DFT results

r²SCAN gives 4H-ZnS (input structure in space group P63mc) (remark: without LO-TO splitting) a highest zone-center phonon frequency of 340 cm⁻¹. In the lab, ZnS (F-43m) shows a highest zone-centre phonon of 277.5 cm⁻¹ (16 K, Raman scattering). r²SCAN predicts that ThGa$_{2}$ in #141 (+0.8% equibiaxial strain in (001)) has an energy relative to the unstrained cell of 1.800 meV/atom and a mean in-plane stress, positive in tension of 1.600 GPa. PBEsol predicts that ordered Hf$_{0.75}$Ti$_{0.25}$O$_{2}$ in #47 has a volume of 10.2 Å³ per atom. PBEsol gives InNbS$_{4}$ in #82 a calculated smallest direct gap of 1.229 eV.